Simulation summary

rock-salt CaTe (Fm-3m), (001) surface, slab thickness = 9.4 Å
functional: WC
electron affinity: 2.64 eV
lab value: CaTe (Fm-3m): electron affinity = 3.53 eV (temperature dependence of conductivity and thermionic emission)

In₃GaP₂As₂ (Cm), (010) surface, slab thickness = 6.2 Å
functional: HSE06@PBE
electron affinity: 4.44 eV

Ga2S3 (Imm2), (100) surface, 12.6 Å film
functional: DFT-PBE
electron affinity: 4.01 eV

GeSb₂SeTe₃ (R3m), isolated sheet, 1L
functional: rev-vdW-DF2
remark: doubtful
electron affinity: 5.01 eV

GeSi₃ (Cmcm), (110) surface, 19.0 Å film with H-terminated surfaces
functional: HSE06@PBE
electron affinity: 3.59 eV

3R-CuInO₂, (11-20) surface, slab thickness = 10.1 Å
functional: PBEsol+D3
electron affinity: 4.50 eV

Hf₂TiSnS₈ (Pm), isolated sheet, 2-layer-thick film
functional: DFT (LDA)
remark: doubtful
electron affinity: 6.13 eV

K₅Cl₄Br (R-3m), (11-20) surface, slab thickness = 9.1 Å
functional: DFT-PBE
electron affinity: 1.58 eV